PBEsol gives Ti4Ag4Cu4AlGa3 (P-43m) an E$_f$ of -0.1 eV/atom.
rev-vdW-DF2 predicts that a freestanding sheet of PdTeI$_2$ (P2$_1$/m, #11) (1-layer-thick film) has an E$_f$ of -0.4 eV/atom.
PET-OMAD-S (machine-learned potential) gives Ca$_4$GeTe$_5$ (I4, #79) an E$_f$ of -1.3 eV/atom.
HSE06 predicts that CuNiO$_2$ (copper nickel oxide) (I4$_1$22, #98) has an E$_f$ of -0.8 eV/atom.
r2SCAN predicts that the Rh-Ag-Au compound RhAg$_6$Au$_2$ (Immm, #71) has an E$_f$ of 0.0 eV/atom.
HSE06 gives RbMnO$_4$ (rubidium manganese oxide) (Pnma, #62) an E$_f$ of -1.1 eV/atom.
PBEsol gives SmRhO$_3$ (samarium rhodium oxide) (Pnma, #62) an E$_f$ of -2.0 eV/atom.
MS0 gives Ti3MoIr (Cmcm) (remark: doubtful: it includes the strain energy of another functional's geometry) an E$_f$ of -0.6 eV/atom.
SevenNet-0 (machine-learned potential) predicts that the Ti-Pt compound TiPt$_8$ (I4/mmm, #139) has an E$_f$ of -0.4 eV/atom.
r2SCAN gives the Mg-Zr-Sc-Sn compound MgZr$_5$ScSn (Amm2, #38) an E$_f$ of -0.2 eV/atom.
PBEsol predicts that CaAg$_2$SnS$_4$ (calcium silver tin sulfide) (I$\bar{4}$2m, #121) has an E$_f$ of -0.7 eV/atom.
PBEsol predicts that Sr4CdInSnSi (Cm) has an E$_f$ of -0.5 eV/atom.
r2SCAN gives AlP$_3$ (aluminum phosphide) (R$\bar{3}$m, #166) an E$_f$ of -0.2 eV/atom.
PET-OMat-S (machine-learned potential) gives InAl3As2Sb2 (Cm) an E$_f$ of -0.2 eV/atom.
HSE06 predicts that the Sr-Pd-Ga-Sn compound Sr$_3$Pd$_3$Ga$_2$Sn (Amm2, #38) has an E$_f$ of -0.7 eV/atom.
r2SCAN predicts that the Ta-V-Mn compound Ta$_2$VMn$_3$ (P6$_3$/mmc, #194) (remark: doubtful) has an E$_f$ of -0.1 eV/atom.
r2SCAN+SOC gives TaNb$_2$C$_3$ (tantalum niobium carbide) (P4/nmm, #129) an E$_f$ of -0.7 eV/atom.
PBEsol gives Sc$_3$BiS$_6$ (scandium bismuth sulfide) (P2$_1$/m, #11) an E$_f$ of -1.6 eV/atom.
MS-PBEl gives the V-Ru compound V$_8$Ru (I4/mmm, #139) (remark: doubtful: it includes the strain energy of another functional's geometry) an E$_f$ of -0.2 eV/atom.
HSE06 gives the Hf-Ti-Rh compound Hf$_2$TiRh$_3$ (P4/mmm, #123) (remark: doubtful: it includes the strain energy of another functional's geometry) an E$_f$ of -1.0 eV/atom.
LDA predicts that Ti$_3$Ta$_3$Ge$_4$ (titanium tantalum germanide) (Amm2, #38) (remark: doubtful: it includes the strain energy of another functional's geometry) has an E$_f$ of -0.6 eV/atom.
MACE-MPA-0 (machine-learned potential) gives BaSrYTaO6 (I-4) an E$_f$ of -3.3 eV/atom.
PBEsol gives HfTaSi$_2$C$_4$ (P3m1, #156) an E$_f$ of 0.0 eV/atom.
LDA gives the Hf-Co-Ga compound HfCo$_2$Ga (P6$_3$/mmc, #194) (remark: doubtful: it includes the strain energy of another functional's geometry) an E$_f$ of -0.4 eV/atom.
PBEsol predicts that AgInTe$_2$ (silver indium telluride) (Pna2$_1$, #33) has an E$_f$ of -0.2 eV/atom. Measurements on AgInTe2 (I-42d) find a formation enthalpy of -123 kJ/mol.
LAK gives Y$_3$MoO$_6$ (yttrium molybdenum oxide) (R$\bar{3}$, #148) (remark: doubtful: it includes the strain energy of another functional's geometry) an E$_f$ of -3.4 eV/atom.
mBEEF gives a sheet of V2O5 (C2/m) (1 layer) (remark: doubtful: it includes the strain energy of another functional's geometry) an E$_f$ of -2.4 eV/atom.
HSE06 predicts that C54 TiSi$_2$ (remark: doubtful: it includes the strain energy of another functional's geometry) has an E$_f$ of -0.6 eV/atom. When TiSi2 (Fddd) is measured, the formation enthalpy is -0.591 eV/atom (solute-solvent drop calorimetry).
PBEsol gives Al$_4$Ga$_2$AsP$_5$ (P1, #1) an E$_f$ of -0.5 eV/atom.
PBEsol gives ScNi (Pm-3m) an E$_f$ of -0.5 eV/atom. Experimentally, it has a formation enthalpy of -89.3 kJ/mol (give or take 0.024, by direct synthesis calorimetry).
BEEF-vdW gives KAgCl$_3$ (potassium silver chloride) (C2/c, #15) (remark: doubtful: it relaxed to a cell whose proportions differ from the given one's by over 8%) an E$_f$ of -1.2 eV/atom.
SevenNet-0 (machine-learned potential) predicts that Al2O3 (Pbcn) has an E$_f$ of -3.0 eV/atom. Experiment gives Al2O3 (corundum, R-3c) a formation enthalpy of -1675.7 kJ/mol, or -3.4735 eV/atom (single crystal, 298.15 K, combustion calorimetry).